Simulation summary

hexagonal GeSi2 (space group P6_3/mmc), Ga(Ge), 1 of 12 replaced by HSE06 => theoretical largest energy gap near the Fermi level 0.369 eV, theoretical energy gap between occupied and unoccupied states 0.000 eV
monoclinic Ag5Cl5Hg4P8 (space group C2/m), Cu(i)×, 44 atoms per supercell by r2SCAN+D3(BJ) => theoretical largest energy gap near the Fermi level 0.910 eV, theoretical energy gap between occupied and unoccupied states 0.000 eV
tetragonal HgSe4SnTl2 (space group I-42m) by HSE06 => theoretical largest energy gap near the Fermi level 1.305 eV, theoretical energy gap between occupied and unoccupied states 1.305 eV [experiment: band gap = 1.26 eV]
cryolite (sodium hexafluoroaluminate) by HSE06 => theoretical largest energy gap near the Fermi level 9.358 eV, theoretical energy gap between occupied and unoccupied states 9.358 eV
monoclinic Cd4MgS8Zn3 (space group Pm), V(S)× (site 3 of 8), 32 atoms per supercell by HSE06 => theoretical largest energy gap near the Fermi level 2.175 eV, theoretical energy gap between occupied and unoccupied states 2.175 eV
Tl3In2I5 (space group C2/m), neutral I interstitial, 30-atom cell by r²SCAN => theoretical largest energy gap near the Fermi level 1.990 eV, theoretical energy gap between occupied and unoccupied states 0.000 eV
tetragonal In2S4Te (space group I4/m), V(S)×, 28 atoms per supercell by PBE0 => theoretical largest energy gap near the Fermi level 2.791 eV, theoretical energy gap between occupied and unoccupied states 2.791 eV
Ge3Si3N8 (space group R3), Bi substituting for Ge, 1 in 6 by HSE06 => theoretical largest energy gap near the Fermi level 1.278 eV, theoretical energy gap between occupied and unoccupied states 0.961 eV, total magnetic moment per cell 1 Bohr magnetons, largest local spin magnetic moment μ_spin 0.233 Bohr magnetons
O1-nickel dioxide (space group P-3m1), Cu(Ni), 1 of 9 replaced by B3PW91 (remark: doubtful) => theoretical largest energy gap near the Fermi level 0.735 eV
BiTaO4 (space group P-1), Zn substituting for Ta (site 1 of 2), 1 in 4 by DD-PBE0 => theoretical largest energy gap near the Fermi level 1.886 eV, theoretical energy gap between occupied and unoccupied states 1.219 eV, total magnetic moment per cell 1 Bohr magnetons, largest local spin magnetic moment μ_spin 0.175 Bohr magnetons [experiment: undoped BiTaO4 (P-1): band gap = 3.06 eV (powder, UV-vis diffuse reflectance)]
CsCoC4O4 (space group I-4), neutral C vacancy, 40-atom cell by HSE06 => theoretical largest energy gap near the Fermi level 3.738 eV, theoretical energy gap between occupied and unoccupied states 3.738 eV, total magnetic moment per cell 2 Bohr magnetons, largest local spin magnetic moment μ_spin 1.700 Bohr magnetons
wurtzite-stannite Ag2HgSe4Sn, Bi(Ag), 1 of 8 replaced by GW (G0W0 from r2SCAN) => theoretical largest energy gap near the Fermi level 0.694 eV, theoretical energy gap between occupied and unoccupied states 0.694 eV
trigonal NaO8Rb3W2 (space group P-3m1), Ta(W), 1 of 6 replaced by HSE06 => theoretical largest energy gap near the Fermi level 5.046 eV, theoretical energy gap between occupied and unoccupied states 1.123 eV, total magnetic moment per cell 1 Bohr magnetons, largest local spin magnetic moment μ_spin 0.546 Bohr magnetons
orthorhombic As4In7P3 (space group Imm2), As(i)×, 28 atoms per supercell by HSE06 => theoretical largest energy gap near the Fermi level 0.363 eV, theoretical energy gap between occupied and unoccupied states 0.000 eV
monoclinic Cl3KTc (space group Cc), Cl(i)×, 40 atoms per supercell by r²SCAN => theoretical largest energy gap near the Fermi level 1.202 eV, theoretical energy gap between occupied and unoccupied states 0.190 eV
triclinic Ge5N6O3Re (space group P1), closely spaced impurity pair by HSE06 => theoretical largest energy gap near the Fermi level 1.665 eV, theoretical energy gap between occupied and unoccupied states 1.665 eV, E_int of the pair (< 0 for attraction) -0.968 eV
monoclinic AlGaMgO4 (space group C2/m) by HSE06 => theoretical largest energy gap near the Fermi level 5.626 eV, theoretical energy gap between occupied and unoccupied states 5.626 eV
hexagonal GaIn3Se4 (space group P-6m2) by DSH => theoretical largest energy gap near the Fermi level 1.628 eV, theoretical energy gap between occupied and unoccupied states 1.628 eV
tetragonal F6HoNaRb2 (space group I4/m) by PBEsol0 => theoretical largest energy gap near the Fermi level 8.005 eV, theoretical energy gap between occupied and unoccupied states 8.005 eV, largest local spin magnetic moment μ_spin 3.931 Bohr magnetons
tetragonal tungsten oxytetrachloride (space group I4) by r2SCAN+rVV10 => theoretical largest energy gap near the Fermi level 2.132 eV, theoretical energy gap between occupied and unoccupied states 2.132 eV
triclinic Ag2BaS3SeSn (space group P1) by r²SCAN => theoretical largest energy gap near the Fermi level 0.746 eV, theoretical energy gap between occupied and unoccupied states 0.746 eV
Hf3S4Se6Zr2, Sb(Hf) (next to 6 Se) in a sheet, 1 of 6 replaced by r2SCAN+rVV10 => theoretical largest energy gap near the Fermi level 0.679 eV, theoretical energy gap between occupied and unoccupied states 0.000 eV
rhombohedral AlIn3Sb4 (space group R3m) by HSE06 => theoretical largest energy gap near the Fermi level 0.727 eV, theoretical energy gap between occupied and unoccupied states 0.727 eV
monoclinic Hg3Se5Zn2 (space group Cm) by HSE06 => theoretical largest energy gap near the Fermi level 0.621 eV, theoretical energy gap between occupied and unoccupied states 0.621 eV
rhombohedral CsO3RbSn2 (space group R-3m), V(Rb)×, 28 atoms per supercell by HSE06 => theoretical largest energy gap near the Fermi level 1.915 eV, theoretical energy gap between occupied and unoccupied states 0.000 eV
tetragonal AuBa2InO4 (space group P4/mmm), Tl(In), 1 of 4 replaced by HISS => theoretical largest energy gap near the Fermi level 2.872 eV, theoretical energy gap between occupied and unoccupied states 2.872 eV
MgGa2Se2Te2 (space group P1) by PBEsol => theoretical largest energy gap near the Fermi level 1.519 eV, theoretical energy gap between occupied and unoccupied states 1.519 eV
Hg4Se3Te (space group Pmn21), neutral Se-on-Te antisite, 32-atom cell by HSE06 => theoretical largest energy gap near the Fermi level 0.247 eV, theoretical energy gap between occupied and unoccupied states 0.247 eV
Fr2KYBr6 (space group Fm-3m), neutral Y-on-K antisite, 40-atom cell by DD-r2SCANH => theoretical largest energy gap near the Fermi level 5.054 eV, total magnetic moment per cell 2 Bohr magnetons, largest local spin magnetic moment μ_spin 0.783 Bohr magnetons
monoclinic CdGa4O7 (space group C2/c) by GAM => theoretical largest energy gap near the Fermi level 2.192 eV, theoretical energy gap between occupied and unoccupied states 2.192 eV
monoclinic HgSe2Te (space group C2/m) by HSE06+D3(BJ) => theoretical largest energy gap near the Fermi level 0.930 eV, theoretical energy gap between occupied and unoccupied states 0.930 eV
monoclinic barium molybdate (space group C2/c) by DD-r2SCANH => theoretical largest energy gap near the Fermi level 6.839 eV, theoretical energy gap between occupied and unoccupied states 6.839 eV [experiment: BaMoO4 (I41/a): optical gap = 4.43 eV (at an unstated temperature, by optical absorption, on a single crystal)]